Calculated properties

GaAl3N4 (space group P-43m), -0.75% biaxial strain in the (111) plane by r²SCAN → volume per atom 10.5 Å³ per atom
TaWCN (space group Pmm2) by DFT-LDA → E_form -0.88 eV per atom
CoNiSi2 (space group Pmc2_1) by MACE-MPA-0 (machine-learned potential) → E_form -0.53 eV per atom
RuO2 (ruthenia) (space group P4_2/mnm), +3% biaxial strain in the (110) plane by MACE-MPA-0 (machine-learned potential) → strain energy 27.08 meV/atom, average in-plane stress (tensile positive) 13.47 GPa
La5LiS8 (space group I-4) by SCAN (remark: doubtful: it includes the strain energy of another functional's geometry) → E_form -2.42 eV per atom
K2NiF4-type Rb2MgF4 (space group I4/mmm), +3% uniaxial strain along [100] by DFT-LDA (remark: without LO-TO splitting) → ω_max(Γ) 507 1/cm
CSi3 (space group P3m1) by r²SCAN → electronic density of states near the Fermi level (within about 0.2 eV) 0.182 states/eV per atom, Fermi-surface average of vF 4.880 10⁵ m/s
ZrNbMoRu (space group F-43m) by HSE → elastic stiffness constant C44 66.41 GPa, ν (Hill average) 0.311, polycrystalline P-wave velocity 5.964 km/s, polycrystalline shear wave velocity 3.125 km/s, Debye temperature derived from elastic moduli 407.5 K
Cd2Pb2SSe3 (space group P3m1) by MS2 → computed min. direct gap 1.608 eV
BaAg2SiTe3Se (space group Cm) by SevenNet-0 (machine-learned potential) → volume per atom 31.4 Å³ per atom
Ir2Rh3Al5 (space group P4/mmm) by r²SCAN → volume per atom 13.3 Å³ per atom
Ta2W4Nb (space group R-3m) by GGA-PBEsol → bulk modulus B 268 GPa
W4TiN5 (space group P-6m2) by GGA-PBEsol → electronic density of states near the Fermi level (within about 0.2 eV) 0.379 states/eV per atom, GH 200.0 GPa, Hill Young's modulus EH 510.3 GPa, elastic stiffness constant C11 672.8 GPa, elastic stiffness constant C12 194.1 GPa, elastic stiffness constant C13 233.3 GPa
Fe2CoGe (space group P4/mmm), -1% biaxial strain in the (100) plane by optB88-vdW → net spin moment 1.31 Bohr magnetons per atom [measured: unstrained Fe2CoGe (F-43m): saturation moment per atom 1.25 μB (polycrystal, 5 K, SQUID magnetometry at 5 T)]
Al5PAs4 (space group I-4) by GFN1-xTB (tight binding) → GH 30.12 GPa, Hill Young's modulus EH 78.74 GPa, elastic stiffness constant C11 101.1 GPa, elastic stiffness constant C12 47.42 GPa, elastic stiffness constant C13 55.36 GPa, elastic stiffness constant C33 93.59 GPa
NbV5N3 (space group Cm) by r²SCAN → electronic density of states near the Fermi level (within about 0.4 eV) 0.570 states/eV per atom, highest zone-center phonon frequency of the computed cell 680.2 1/cm, ΔE_mix vs. P-31m Nb2N and P-31m V2N 38.52 meV/atom
Ag2Al (space group Cm) by r²SCAN+D4 → E_form -0.04 eV per atom
TaW2Mo3 (space group P4/mmm) by PET-MAD-S 1.6 (machine-learned potential) → lowest zone-center optical phonon frequency (negative if imaginary) 84.24 1/cm
BaCuAs (space group P-6m2) by HSE → E_form -0.92 eV per atom
AgCd2GaTe4 (space group I-42m), -0.5% biaxial strain in the (001) plane by HSE → unit-cell edge length a 6.444 angstrom, c lattice constant 12.71 angstrom, volumetric mass density 5.745 g/cm3, mean nearest-neighbour (NN) spacing 2.710 angstrom, shortest Ag–X distance (X in the first shell) 2.816 angstrom, longest Ag–neighbour distance in the first coordination sphere 2.816 angstrom
InBSb2 (space group P-4m2) by GGA-PBEsol → E_form 0.37 eV per atom
Cs2CuAuCl6 (space group I4/mmm) by r²SCAN (remark: doubtful: two programs disagree under PBEsol) → electron band mass 0.31 m₀
RuCo2Ga (space group Fm-3m) by TPSS → electronic density of states near the Fermi level (within about 0.2 eV) 0.599 states/eV per atom, Fermi-surface average of vF 3.930 10⁵ m/s, spin polarisation of the electronic states near the Fermi level -18.53 %, highest spin moment of any atom 1.501 Bohr magnetons
Be3HgS2Se2 (space group Fmm2) by GGA-PBEsol → relative permittivity εr (electronic contribution, averaged over directions) 7.036, long-wavelength refractive index n∞ averaged over polarisation directions 2.653
PbAt2 (space group P6_3mc), +2.4% uniaxial strain along [11-20], other dimensions held by DFT-LDA → computed min. direct gap 1.308 eV
Ti5Pd (space group P4/mmm) by BLYP (remark: doubtful: it relaxed to a cell whose proportions differ from the given one's by over 8%) → volume per atom 17.3 Å³ per atom
LiScTe2 (space group P-3m1) by GAM → bulk modulus B 29 GPa
MgCuZn2 (space group I4/mmm) by BEEF-vdW → electronic density of states near the Fermi level (within about 0.2 eV) 0.305 states/eV per atom, Fermi-surface average of vF 9.898 10⁵ m/s
Cd3Pt4Cu (space group I4/mmm) by GGA-PBEsol (remark: without LO-TO splitting) → ω_max(Γ) 199 1/cm
Mg2ZrSO3 (space group Cm) by r²SCAN (remark: doubtful) → orientationally averaged effective hole mass (harmonic average) 0.779 m₀
TiCu5 (space group Cmmm), on the lattice of TiPt5 by GGA-PBEsol → lowest zone-center optical phonon frequency (negative if imaginary) 80.76 1/cm
CsO2Cl (space group C2/c) by DFT-LDA (remark: doubtful: it includes the strain energy of another functional's geometry) → E_form -0.96 eV per atom